Ti₄InAlN₂ (space group P3̄m1) by r²SCAN => mean free path above which phonons carry half of the heat at 300 K (Boltzmann transport, r²SCAN) 34.6 nm, four-phonon scattering fraction for heat-carrying modes at 300 K from the Boltzmann transport equation with r2SCAN 6.3 %
Bi4TeS2 (space group R-3m) by r2SCAN+rVV10 => net spin moment 0.00 Bohr magnetons per atom
SrNb₂O₄ (space group Pbcm) by r2SCANh => calculated Eg^dir 2.19 eV, calculated SOC-corrected band gap 1.86 eV, density 6.02 g/cm^3, energy relative to competing phases -34 meV atom⁻¹
ZnGa2GeN4 (space group Pmn21), temperature: 300, grain: 20 by GGA-PBEsol => lattice thermal conductivity along the most conductive direction at 300 K from the Boltzmann transport equation with PBEsol 97.57 W/mK, average lattice thermal conductivity of the isotopically pure crystal at 300 K (BTE, PBEsol) 101.12 W/mK, τ_4ph⁻¹/τ_tot⁻¹ of heat-carrying modes (300 K, BTE, PBEsol) 3.9 %, PBEsol BTE phonon MFP at 50% thermal conductivity accumulation at 300 K 584.4 nm, a-axis lattice thermal conductivity at 300 K (BTE, PBEsol) 89.20 W/mK, BTE-calculated LTC parallel to the b axis at 300 K using the PBEsol functional 91.04 W/mK
CsNaHfTe₃ (space group C2/c) by r²SCAN => atomic volume 39.4 A^3/atom
CsLiBrCl (space group Cmcm) by r2SCAN+rVV10 => net spin moment 0.00 Bohr magnetons per atom
KCuSe₂ (space group P4/mbm), no spin by rev-vdW-DF2 => formation energy -0.56 eV/atom
Y3VO6 (space group R-3) by r2SCAN+U with the gap of HSE06, with independent particles => Im(ñ) of the film at 193 nm 0.16, n (film, λ = 193 nm) 2.32
NaSr₇ (space group Fm3̄m) by r²SCAN => net spin moment 0.20 Bohr magnetons per atom
Li₄TiO₄ (space group Cmcm) by HSE06, of the electrons alone, at long wavelengths => double refraction 0.050, optical index n 1.729
TiW₈ (space group I4/mmm) by r²SCAN => formation energy -0.06 eV/atom
Si₃As₄ (space group P4̄3m) by Boltzmann equation in r2SCAN+rVV10 => proportion of κL due to wave-like phonon tunnelling at 300 K (Boltzmann equation, r2SCAN) 0.59 %, r2SCAN Boltzmann-transport lattice thermal conductivity anisotropy (highest/lowest direction) at 300 K 1.00, lattice thermal conductivity along the least conductive direction at 300 K (BTE, r2SCAN) 20.43 W/mK, mean phonon Γ/ω at 300 K (r2SCAN BTE) 0.44 %, BTE-calculated mean phonon thermal conductivity κph at 300 K using the r²SCAN functional 20.43 W/mK
B8 BeTe by r2SCAN, with independent particles => Im(ñ) of the film at 193 nm 2.86, n (film, λ = 193 nm) 1.22, thickness giving an optical density (OD) of 3 at a wavelength of 193 nm 38 nm
MgCd₂Te₃ (space group Cc) by HSE => calculated energy gap 2.08 eV
Cs₃LaBi₂O₆ (space group P3̄m1) by r2SCAN+rVV10 => formation energy -2.01 eV/atom
ScRhP (space group Pnma) by r2SCAN+rVV10 => atomic volume 15.0 A^3/atom
Ba4Ta2O9 (space group P-6) by r2SCANh => formation energy -3.23 eV/atom
SrMg₅O₆ (space group C2/m) by r²SCAN => net spin moment 0.00 Bohr magnetons per atom
Li₂LaTa₂O₇ (space group I4/mmm), element: Ta by r²SCAN => mean Ta 4f7/2 core-level shift due to screening -0.14 eV
Li₂AuSn (space group F4̄3m) by GGA-PBEsol => atomic volume 16.7 A^3/atom [experimental value: volume 16.68 Å³/atom (diffraction)]
DyZn (space group Pm-3m) by r²SCAN (remark: 4f moments left out) => maximum local magnetic moment 0.05 μB, volume magnetization μ0M 0.03 T, absolute value of the spin polarization at EF 7 %
LiScSeS (space group R3m) by r²SCAN => atomic volume 19.2 A^3/atom
AgZn2GaSe4 (space group I-42m) by PBEsol, with HSE06's band energies => μ(m*_DOS/m0)^(3/2) for holes 50 cm² V⁻¹ s⁻¹, hole mobility perpendicular to the c axis in a tetragonal, trigonal or hexagonal crystal 66 cm² V⁻¹ s⁻¹
ordered Hf₀.₇₅Zr₂.₂₅O (space group R32) by r²SCAN => net spin moment 0.00 Bohr magnetons per atom